Calculated properties

ZrHf3Se8 [P-4m2]; SevenNet-0 (machine-learned potential); cell volume per atom 24 Å3/atom
AlGaSc2O6 [R3]; SevenNet-l3i5 (machine-learned potential); cell volume per atom 11 Å3/atom
PtZrS4 [P2/m]; PET-OMat-S+D3(BJ) (machine-learned potential); cell volume per atom 20 Å3/atom
AgCo [Cmmm]; SevenNet-l3i5 (machine-learned potential); cell volume per atom 15 Å3/atom
delta1-MoN; GGA-PBE; cell volume per atom 10 Å3/atom [lab value: MoN (P63mc): volume 10.01 Å³/atom (diffraction)]
Sc3BSn [Pm-3m], -2% axial strain in the [111] direction; GGA-PBEsol; cell volume per atom 19 Å3/atom [lab value: unstrained Sc3BSn (Pm-3m): volume 19.10 Å³/atom (diffraction)]
Al4In3P4As3 [R3m]; GFN1-xTB (tight binding); cell volume per atom 23 Å3/atom
WS3 [Pm-3m]; GGA-PBE; cell volume per atom 26 Å3/atom
Ba2SrSi6 [P-3m1], +1.5% biaxial strain in the (10-10) plane; PET-OMAD-S (machine-learned potential); cell volume per atom 24 Å3/atom
Ni4YB [P6/mmm], biaxially strained by +1.2% in the (10-10) plane; LDA; cell volume per atom 12 Å3/atom
ZrS2 [Fm-3m]; GGA-PBEsol; cell volume per atom 20 Å3/atom
Al5Cu2NiRh2 [C2/m], +0.8% axial strain in the [010] direction; RPBE; cell volume per atom 14 Å3/atom
hcp Ru, P = 16 GPa; GGA-PBEsol; cell volume per atom 13 Å3/atom [lab value: Ru (P63/mmc) at ambient pressure: volume 13.55 Å³/atom (diffraction)]
In2AlN3 [Cc]; r²SCAN; cell volume per atom 14 Å3/atom
Al4NiAg3 [R3]; PET-OMat-S (machine-learned potential); cell volume per atom 16 Å3/atom
TaInSr2O6 [P4/mmm]; GGA-PBE; cell volume per atom 14 Å3/atom [lab value: TaInSr2O6 (C2/m): volume 13.61 Å³/atom (diffraction)]
NiPt2Co [Cm], -1% axial strain in the [100] direction; PET-OMat-S (machine-learned potential); cell volume per atom 13 Å3/atom
Sn2GeSiO8 [P2/m], biaxially strained by +3% in the (001) plane; MACE-MPA-0 (machine-learned potential); cell volume per atom 11 Å3/atom
In2CuAg5 [Pmm2], +1% axial strain in the [010] direction; GGA-PBE; cell volume per atom 18 Å3/atom
CuAgMg [Imma]; EAM (force field); cell volume per atom 17 Å3/atom
In2AsPO8 [C2]; GGA-PBE; cell volume per atom 15 Å3/atom
NbTa4C5 [R-3m], biaxially strained by -0.5% in the (0001) plane; PET-MAD-S 1.6 (machine-learned potential); cell volume per atom 11 Å3/atom
zinc-blende SiGe; r²SCAN; cell volume per atom 21 Å3/atom
PbSe [Cmcm], -1.2% axial strain in the [100] direction; rev-vdW-DF2; cell volume per atom 29 Å3/atom [lab value: unstrained PbSe (Fm-3m): volume 28.67 Å³/atom (298 K, diffraction)]
6H-ZnS, biaxially strained by -3% in the (0001) plane; GGA-PBE; cell volume per atom 19 Å3/atom [lab value: unstrained ZnS (8-layer polytype, P63mc): volume 19.71 Å³/atom (diffraction)]
InGaO3 [R32]; LDA; cell volume per atom 11 Å3/atom [lab value: InGaO3 (P63/mmc): volume 11.42 Å³/atom (diffraction)]
Ca2H2ClBr [P4mm], biaxially strained by -2% in the (001) plane; PET-MAD-S 1.6+D3(BJ) (machine-learned potential); cell volume per atom 18 Å3/atom
GaIn5N6 [P3m1], -1% axial strain in the [11-20] direction; GFN1-xTB (tight binding); cell volume per atom 16 Å3/atom
Fe3Mn2 [Fmmm], biaxially strained by -3.6% in the (001) plane; GGA-PBEsol; cell volume per atom 10 Å3/atom
V2Hf3N5 [R-3m], +3% axial strain in the [0001] direction; GGA-PBE; cell volume per atom 11 Å3/atom
TaMo2ReS8 [Pmm2], -0.5% biaxial strain in the (010) plane; r²SCAN+D3(BJ); cell volume per atom 18 Å3/atom
SnGe3O8 [Immm], +0.8% uniaxial strain along [010]; rigid-ion Morse (force field); cell volume per atom 10 Å3/atom